{"formula": "ordered BaHf₀.₅Ti₀.₅RhAs₂", "sg": "C222", "case": "on the lattice of Ba2HfTiRh2P4", "xc": "DFT-PBEsol", "softest optical mode frequency at q = 0 (negative if unstable) [cm⁻¹]": 74.05}
{"formula": "Sn₃TaSe₆Te₂", "sg": "P2/m", "xc": "hybrid DFT (HSE06)", "remark": "doubtful: it includes the strain energy of another functional's geometry", "E_form [eV/atom]": -0.4}
{"formula": "YLiSTe", "sg": "R3̄m", "xc": "HSE12", "calculated minimum direct band gap [eV]": 3.515, "harmonic average of the effective mass of holes over crystal directions [m_e]": 0.611, "Voigt–Reuss–Hill shear modulus [GPa]": 20.89, "isotropic Young's modulus in the Voigt–Reuss–Hill (VRH) scheme [GPa]": 54.99, "elastic stiffness constant C11 [GPa]": 76.10, "elastic stiffness constant C12 [GPa]": 44.23}
{"formula": "cubic antiperovskite Ni₃CuN", "xc": "DFT (LDA)", "electronic density of states near the Fermi level (within about 0.2 eV) [states/eV per atom]": 0.992}
{"formula": "Ga₇As₄Sb₃", "sg": "R3m", "case": "at 2 GPa", "xc": "hybrid DFT (HSE06)", "calculated minimum direct band gap [eV]": 0.316}
{"formula": "CdB₂PbO₆", "sg": "R3̄", "case": "+2.4% biaxial strain in the (10-10) plane, other dimensions held", "xc": "hybrid DFT (HSE06)", "calculated minimum direct band gap [eV]": 3.096}
{"formula": "ZrPtSn", "sg": "F4̄3m", "case": "-1.5% uniaxial strain along [001]", "xc": "DSH", "calculated minimum direct band gap [eV]": 1.733}
{"formula": "Bi₃InS₆", "sg": "R3m", "case": "+4.5% biaxial strain in the (0001) plane, other dimensions held", "xc": "r2SCAN+D3(BJ)", "softest optical mode frequency at q = 0 (negative if unstable) [cm⁻¹]": 11.17}
{"formula": "YScInN₃", "sg": "I4mm", "case": "+1.6% biaxial strain in the (001) plane", "xc": "DSH", "calculated minimum direct band gap [eV]": 1.960}
{"formula": "La4YLiS8", "sg": "I-4", "xc": "DFT (r2SCAN)", "volume [A^3/atom]": 23}
{"formula": "3R delafossite YCuO₂", "case": "-2% uniaxial strain along [11-20]", "xc": "hybrid DFT (HSE06)", "calculated energy gap [eV]": 3.9, "lab value": "unstrained YCuO2 (phase not stated): optical gap 3.5 eV"}
{"formula": "monoclinic aluminum niobate", "sg": "C2/m", "xc": "DFT (r2SCAN)", "softest optical mode frequency at q = 0 (negative if unstable) [cm⁻¹]": 124.9, "isotropic average of the lattice thermal conductivity tensor at 300 K [W/m-K]": 16.66, "isotopically pure lattice thermal conductivity κ_pure at 300 K, averaged over x, y and z [W/m-K]": 16.66, "lab value": "thermal conductivity 2 W/(m K) (polycrystal, 90.6% dense, 298 K, laser flash with DSC heat capacity)"}
{"formula": "thortveitite (scandium disilicate)", "case": "at 12 GPa", "xc": "DFT (r2SCAN)", "volume [A^3/atom]": 11, "lab value": "Sc2Si2O7 (C2/m) at ambient pressure: volume 11.47 Å³/atom (diffraction)"}
{"formula": "LaCuIn3", "sg": "I4mm", "xc": "MS-PBEl", "electronic density of states near the Fermi level (within about 0.2 eV) [states/eV per atom]": 0.321}
{"formula": "TaRh₂Zn", "sg": "P4/mmm", "xc": "DFT (r2SCAN)", "E_form [eV/atom]": -0.5}
{"formula": "ScPtPdIn", "sg": "F4̄3m", "xc": "SCAN", "E_form [eV/atom]": -1.0}